{"formula": "rocksalt InTe", "xc": "PBE+D3(BJ)", "atomic volume [Å3/atom]": 29.9, "measured": "volume = 29.22 Å³/atom (diffraction)"}
{"formula": "GeSi3O8", "sg": "C2/m", "case": "+1% biaxial strain in the (100) plane", "xc": "DFT (PBE)", "electron effective mass [m₀]": 0.42}
{"formula": "HfSnO4", "sg": "Cmmm", "case": "+0.5% uniaxial strain along [001]", "xc": "PBE0@PBE", "calculated VBM–CBM gap [eV]": 4.62}
{"formula": "alpha-NaFeO2-type SrHfN2", "xc": "DFT (PBEsol)", "incompressibility [GPa]": 170}
{"formula": "NbRuRhCo", "sg": "Pmmm", "case": "+4.5% biaxial strain in the (001) plane", "xc": "PW91", "D(E) averaged from about 0.2 eV below to about 0.2 eV above EF [states/eV per atom]": 1.025, "mean magnitude of the group velocity on the Fermi surface [10⁵ m/s]": 3.555}
{"formula": "Ba2HfNbO6", "sg": "P4/mmm", "xc": "AM05", "D(E) averaged from about 0.2 eV below to about 0.2 eV above EF [states/eV per atom]": 0.213}
{"formula": "FeCo2NiB2", "sg": "Fmm2", "case": "-3% biaxial strain in the (100) plane", "xc": "TPSS", "D(E) averaged from about 0.2 eV below to about 0.2 eV above EF [states/eV per atom]": 0.868, "spin polarization around the Fermi energy [%]": -46.44, "highest spin moment of any atom [μ_B]": 1.932, "strain energy per atom [meV atom⁻¹]": 20.46, "average in-plane stress (tensile positive) [GPa]": -12.93}
{"formula": "InTiF4", "sg": "P-43m", "xc": "DFT (LDA)", "atomic volume [Å3/atom]": 20.5}